We ran vdW-DF-cx on cubic pyrochlore Ca2Ta2O7 and found that its volume is 12.9 Å3/atom. As measured, it has a volume of 12.67 Å³/atom (diffraction).
We ran r2SCAN on AgSnSb2 [Cmmm, no. 65] and found that its minimum optical phonon frequency ω_min at the Γ point (imaginary modes negative) is -43.45 cm^-1.
When PbGe2Br6 [C2/m, no. 12] is calculated with r2SCAN (remark: without LO-TO splitting), the highest Γ-point phonon frequency is 225 cm^-1.
We ran PBEsol on L12 AuCu3 [Pm-3m, no. 221] and found that its volume is 12.8 Å3/atom. Experiment gives it a volume of 13.08 Å³/atom (diffraction).
When BaInGa3 [I-4m2] (+1% biaxial strain in the (001) plane) is calculated with r2SCAN, the average DOS within approximately ±0.2 eV of the Fermi level is 0.234 states/eV per atom, the strain energy is 1.348 meV atom⁻¹ and the mean in-plane stress σ∥ (positive = tensile) is 0.759 GPa.
When MgH4O2I2 [C2/m, no. 12] is calculated with HSE06, the theoretical band gap is 4.96 eV.
When KNbO3 [Amm2, no. 38] (biaxial ε∥ = +1.2%, (001) plane) is calculated with PBEsol, the minimum optical phonon frequency ω_min at the Γ point (imaginary modes negative) is -162.6 cm^-1, the direction-averaged optical dielectric constant is 5.578 and the orientationally averaged refractive index in the long-wavelength limit is 2.362. As measured, unstrained KNbO3 (Amm2) has an electronic permittivity of 4.69 and a refractive index of 2.33 (at 633 nm).
When Ag2Sb [Fm-3m] is calculated with HSE06, the minimum optical phonon frequency ω_min at the Γ point (imaginary modes negative) is 80.73 cm^-1.